DFT results

DFT-PBEsol run on ζ-niobium(V) oxide finished: lattice constant a = 12.79 Å, lattice constant b = 4.887 Å, lattice constant c = 5.552 Å; vs measured: a = 12.73 Å (crystal structure determination, on the paper's own axes)
DFT-r2SCAN run on ordered Ge₀.₂₅Si₀.₇₅ in P3m1, arsenic replacing silicon (site 5 of 9), 1 in 27 finished: lattice constant a = 3.886 Å, lattice constant c = 19.02 Å, mean distance from the doped site to its 4 nearest neighbours = 2.457 Å, change in volume per atom = 0.223 %
DFT (LDA) run on ZrPbS₃ in Pnma finished: lattice constant a = 8.817 Å, lattice constant b = 3.715 Å, lattice constant c = 13.58 Å, density = 5.892 g/cm³, mean distance to the nearest neighbour = 2.552 Å, mean distance from Zr to its 6 nearest neighbours = 2.533 Å; vs measured: a = 9.013, b = 3.766, c = 13.924 Å (diffraction, on the paper's own axes)
DFT-PBE run on BiRh₄ZrLi₂ in R3̄m finished: lattice constant a = 4.455 Å, lattice constant c = 21.85 Å
DFT-PBE run on AlGaYN₃ in Cm, zinc replacing aluminum, 1 in 6 finished: lattice constant a = 5.884 Å, lattice constant b = 10.32 Å, lattice constant c = 5.215 Å, mean distance from the doped site to its 4 nearest neighbours = 2.047 Å, change in volume per atom = 0.831 %
PBE+D3(BJ) run on tantalum diselenide in P6₃/mmc, arsenic replacing selenium, 1 in 16 finished: lattice constant a = 3.424 Å, lattice constant c = 12.59 Å, mean distance from the doped site to its 3 nearest neighbours = 2.577 Å, change in volume per atom = -0.615 %
DFT-PBE run on C15 Pd₂Ca finished: lattice constant a = 7.741 Å; vs measured: a = 7.652 Å (C15)
PBE+D3(BJ) run on WSeTe in P3m1, scandium replacing tungsten (site 1 of 4), 1 in 12 finished: lattice constant a = 3.424 Å, lattice constant c = 26.22 Å, mean distance from the doped site to its 6 nearest neighbours = 2.665 Å, change in volume per atom = 1.529 %
DFT-PBEsol run on ordered Cd₀.₅Hg₀.₅S₀.₅Se₀.₅ in R3m finished: lattice constant a = 4.234 Å, lattice constant c = 20.75 Å
PBE+D3(BJ) run on ordered W₀.₅Mo₀.₅Se₂ in P3̄m1, bromine replacing selenium (site 1 of 4), 1 in 24 finished: lattice constant a = 3.273 Å, lattice constant c = 25.55 Å, mean distance from the doped site to its 3 nearest neighbours = 2.631 Å, change in volume per atom = -0.210 %
DFT-PBEsol run on Mn3AlC in Pm-3m finished: lattice constant a = 3.758 Å; vs measured: a = 3.869 Å (powder, X-ray diffraction)
DFT-PBE run on alpha-cristobalite silicon dioxide, germanium replacing silicon, 1 in 8 finished: lattice constant a = 5.090 Å, lattice constant c = 7.103 Å, mean distance from the doped site to its 4 nearest neighbours = 1.749 Å, change in volume per atom = -0.245 %
DFT (LDA) run on GaIn₅P₆ in Pm, germanium replacing indium (site 1 of 5), 1 in 10 finished: lattice constant a = 7.038 Å, lattice constant b = 4.066 Å, lattice constant c = 9.891 Å, mean distance from the doped site to its 4 nearest neighbours = 2.389 Å, change in volume per atom = -0.810 %
DFT-PBEsol run on AlIn₂As₂Sb in P3m1 finished: lattice constant a = 4.330 Å, lattice constant c = 10.56 Å, density = 5.115 g/cm³, mean distance to the nearest neighbour = 2.580 Å, shortest distance between two atoms = 2.454 Å
DFT-r2SCAN run on SnGe₂SeTe₂ in Cm finished: lattice constant a = 7.859 Å, lattice constant b = 4.205 Å, lattice constant c = 10.31 Å
DFT-PBEsol run on CuAlTe2 in R-3m, Zn substituting for Cu, 1 in 7 finished: lattice constant a = 3.966 Å, lattice constant c = 19.30 Å, mean distance from the doped site to its 6 nearest neighbours = 2.819 Å, change in volume per atom = 1.037 %
DFT-r2SCAN run on Al₆NbTi in C2/m finished: lattice constant a = 9.403 Å, lattice constant b = 3.824 Å, lattice constant c = 7.654 Å
DFT-PBEsol run on MoTiN₂ in P6̄m2, sulfur replacing nitrogen, 1 in 18 finished: lattice constant a = 2.899 Å, lattice constant c = 5.393 Å, mean distance from the doped site to its 6 nearest neighbours = 2.294 Å, change in volume per atom = 2.972 %
DFT-PBE run on Ag₃ClBr₂ in P3̄m1 finished: lattice constant a = 4.083 Å, lattice constant c = 9.959 Å
DFT-PBEsol run on In₂GaN₃ in P3̄m1 finished: lattice constant a = 3.189 Å, lattice constant c = 7.842 Å, density = 8.206 g/cm³, mean distance to the nearest neighbour = 2.234 Å, mean distance from Ga to its 6 nearest neighbours = 2.176 Å
DFT-PBE run on Cs2SnI6 in Fm-3m finished: lattice constant a = 12.05 Å, density = 4.353 g/cm³, mean distance to the nearest neighbour = 3.211 Å, shortest distance between two atoms = 2.911 Å; vs measured: a = 11.628 Å (cubic vacancy-ordered perovskite, powder XRD)
DFT-PBEsol run on AlCo₂Ta in P4/mmm, copper replacing cobalt, 6.25% Cu finished: lattice constant a = 2.775 Å, lattice constant c = 6.511 Å, mean distance from the doped site to its 13 nearest neighbours = 2.670 Å, change in volume per atom = 0.496 %
DFT-PBE run on ordered In₀.₈Ga₀.₂P in Cm finished: lattice constant a = 7.188 Å, lattice constant b = 4.154 Å, lattice constant c = 17.14 Å, density = 4.482 g/cm³, mean distance to the nearest neighbour = 2.517 Å, mean distance from In to its 4 nearest neighbours = 2.563 Å
DFT-PBE run on Ni₂LuGe₂ in I4/mmm finished: lattice constant a = 4.031 Å, lattice constant c = 9.770 Å, density = 9.156 g/cm³, mean distance to the nearest neighbour = 2.499 Å, shortest distance between two atoms = 2.346 Å
PBE+D3(BJ) run on TaWS2Se2 in P3m1, Bi substituting for Se (next to 3 W), 1 in 8 finished: lattice constant a = 3.294 Å, lattice constant c = 12.54 Å, mean distance from the doped site to its 3 nearest neighbours = 2.904 Å, change in volume per atom = 1.558 %
DFT-PBEsol run on RuNiSi4 in P4/mmm finished: lattice constant a = 3.841 Å, lattice constant c = 5.641 Å, density = 5.431 g/cm³, mean distance to the nearest neighbour = 2.353 Å, shortest distance between two atoms = 2.338 Å
DFT-PBEsol run on CdBa₃F₈ in Pm, lutetium replacing barium (site 1 of 3), 1 in 6 finished: lattice constant a = 6.340 Å, lattice constant b = 4.068 Å, lattice constant c = 7.787 Å, mean distance from the doped site to its 9 nearest neighbours = 2.528 Å, change in volume per atom = 1.544 %
DFT (LDA) run on ZnCd₂S₂Se in Cm finished: lattice constant a = 13.32 Å, lattice constant b = 3.980 Å, lattice constant c = 5.700 Å, density = 5.256 g/cm³, mean distance to the nearest neighbour = 2.380 Å, β of the conventional cell = 115.1 °
DFT-PBEsol run on ordered Sn₀.₂₅Si₀.₇₅O₂ in Cmmm, fluorine replacing oxygen (next to 3 Si), 1 in 32 finished: lattice constant a = 6.028 Å, lattice constant b = 6.330 Å, lattice constant c = 5.714 Å, mean distance from the doped site to its 3 nearest neighbours = 2.070 Å, change in volume per atom = 2.284 %
DFT-PBE run on ordered Mg₀.₄Zn₀.₆O in Imm2 finished: lattice constant a = 3.277 Å, lattice constant b = 16.35 Å, lattice constant c = 4.576 Å
DFT-PBEsol run on SnNa₃ in I4/mmm, lead replacing tin, 1 in 8 finished: lattice constant a = 4.804 Å, lattice constant c = 9.543 Å, mean distance from the doped site to its 12 nearest neighbours = 3.415 Å, change in volume per atom = 0.492 %
DFT-PBE run on ordered CuIn₀.₅Al₀.₅O₂ in P1̄ finished: lattice constant a = 3.097 Å, lattice constant b = 5.490 Å, lattice constant c = 6.027 Å